Simulation summary

Task: estimate the HSE06 hybrid DFT result for a neutral vacant arsenic site (Vac_As) (next to 2 Cd and 6 Zn) in orthorhombic CsCdZn3As3 [Pmm2] (simulation box of 32 atoms).
Answer: computed largest gap near E_F 0.283 eV and computed HOMO-LUMO gap 0.000 eV

Task: estimate the r2SCAN meta-GGA result for a rhenium atom occupying a magnesium lattice site (Re_Mg) in chalcopyrite MgSiP2 [I-42d] (1 of 16 replaced).
Answer: computed largest gap near E_F 0.503 eV and computed HOMO-LUMO gap 0.000 eV
Experimentally, undoped MgSiP2 (chalcopyrite, I-42d) has a band gap of 2.34 eV (UV-vis-NIR transmittance).

Q: What does r2SCAN+D3(BJ) give for trigonal PoSbBr [P3m1]?
A: The computed largest gap near E_F is 0.563 eV and the computed HOMO-LUMO gap is 0.563 eV.

Q: What does Hartree-Fock give for a substitutional lead dopant (Pb_Ge) (site 1 of 2) in tetragonal Ge [P43212] (1 of 48 replaced)?
A: The computed largest gap near E_F is 5.394 eV and the computed HOMO-LUMO gap is 5.394 eV.